First-principles data

[HSE06] high-temperature BaSiO3: calculated E_g = 6.30 eV
[GW (G₀W₀@PBE)] ordered Al0.5Ga1.5O3 in R3, +3% biaxial strain in the (0001) plane: calculated E_g = 4.66 eV; vs experimental value: Al0.5Ga1.5O3 (alloy, monoclinic beta, C2/m): band gap = 5.15 eV (film, XPS energy loss onset)
[WC] ordered In0.375Ga0.5Al0.125As in Pm, +1% biaxial strain in the (010) plane: calculated E_g = 0.00 eV
[r²SCAN+D3(BJ)] MgCd3Ga5 in Fmm2, +1.2% shear strain between [100] and [001]: calculated E_g = 0.00 eV
[HSE06+D3] ScSeCl in Pmmn: calculated E_g = 2.36 eV
[PBEsol] Au2Al in Immm, on the lattice of Cd2Al: calculated E_g = 0.00 eV; vs experimental value: unstrained Au2Al (phase not stated): band gap = 0 eV (metallic, no gap)
[PBEsol] Ga3Al2As4Sb in Cm: calculated E_g = 0.66 eV
[HSE06] B1 CdS, -1.5% biaxial strain in the (110) plane: calculated E_g = 1.13 eV; vs experimental value: unstrained CdS (greenockite, P63mc): band gap = 2.4 eV
[HLE17] Sc2Zn5Pb in Amm2: calculated E_g = 0.00 eV
[PBEsol] TaWMo2C4 in P3m1, +2% biaxial strain in the (0001) plane: calculated E_g = 0.00 eV
[PBEsol] HfZr2Pt4Bi4 in I-42m (remark: doubtful: the gap is so narrow that the bands may be crossed or inverted): calculated E_g = 0.14 eV
[AM05] Hf2PtNiSi4 in Pm, +1.5% biaxial strain in the (001) plane, other dimensions held: calculated E_g = 0.00 eV
[PBEsol] Sn4Ge5Si5 in R3m, +2% biaxial strain in the (0001) plane: calculated E_g = 0.00 eV
[HSEsol] Ti6C3S2 in C2/m, +1% biaxial strain in the (100) plane: calculated E_g = 0.00 eV
[M08-HX] CsYHgSe3 in Cmcm, +1.5% uniaxial strain along [010], other dimensions held: calculated E_g = 4.54 eV; vs experimental value: unstrained CsYHgSe3 (Cmcm): band gap = 2.54 eV (single crystal, (001) face, single-crystal optical absorption)
[evGW0@r²SCAN] Zr2N2O in I4/mmm, +1% biaxial strain in the (100) plane: calculated E_g = 3.02 eV